- NiAlSn (space group I4mm): GGA-PBEsol V/N 17 Å3/atom
- TiV2SSe5 (space group P3m1): r2SCAN+SOC magnetic moment per atom 0.2 μB per atom
- Sc₄PTeSeS (space group P2/m): GGA-PBEsol density of states within about 0.2 eV of the Fermi energy 0.448 states/eV per atom
- Ru-Pt-Ni compound RuPt₆Ni (space group P4/mmm): HSE magnetic moment per atom 0.8 μB per atom
- C49 TiSi₂: r²SCAN a-axis length 3.528 Å, lattice parameter b 13.51 Å, unit-cell parameter c 3.565 Å, density 4.066 g/cc, average nearest-neighbor distance 2.489 Å; vs measured: density = 3.85 g/cm³ (C49, X-ray); TiSi2 (Cmcm): a = 3.55, b = 13.49, c = 3.55 Å (film, X-ray diffraction, on the paper's own axes)
- C14H8Hg2I4S6 (space group P-1): HSE06+D3 calculated lowest direct band-gap energy E_dir 2.731 eV
- tetragonal perovskite BaTiO₃, ε_[110] = +1.2%, uniaxial: HSE calculated lowest direct band-gap energy E_dir 3.418 eV; vs measured: unstrained BaTiO3 (tetragonal, P4mm): smallest direct gap = 3.05 eV (single crystal, 298 K, from k^2 extrapolation, optical absorption edge)
- Y₃Sc₂SiTe₅ (space group C2/m), ε_biax = -0.8% in the (010) plane: PET-OMat-S (machine-learned potential) V/N 29 Å3/atom
- C₆H₁₄N₂O₁₀ (space group P1̄): rVV10 V/N 8 Å3/atom; vs measured: volume = 8.50 Å³/atom (93 K, diffraction)
- Sr₄SbAsBr₂ (space group I4̄m2): r²SCAN V/N 35 Å3/atom
- Li₂ZnGeS₄ (space group Pmn2₁): GGA-PBEsol V/N 20 Å3/atom; vs measured: Li2ZnGeS4 (Pc): volume = 19.84 Å³/atom (296 K, diffraction)
- ordered AcY₂O₄I₀.₅Br₀.₅ (space group I4/mmm): GGA-PBEsol directionally averaged hole effective mass (harmonic mean) 1.441 m₀
- V-Pd compound V₅Pd (space group C2/m), ε_biax = -0.75% in the (001) plane: MEAM (force field) (remark: doubtful: it relaxed to a cell whose proportions differ from the given one's by over 8%) V/N 14 Å3/atom
- TiV5C4 (space group P4/m): r²SCAN enthalpy of formation -0.5 eV/atom
- post-perovskite MgGeO₃, at p = 2 GPa: HSE a-axis length 2.796 Å, lattice parameter b 9.296 Å, unit-cell parameter c 6.897 Å, density 5.370 g/cc, average nearest-neighbor distance 1.920 Å, shortest O–neighbor distance in the first coordination shell 1.889 Å; vs measured: MgGeO3 (ilmenite, R-3) at ambient pressure: density = 4.97 g/cm³
- Fe3PdNi12 (space group P4/mmm): EAM (force field) bulk modulus 159 GPa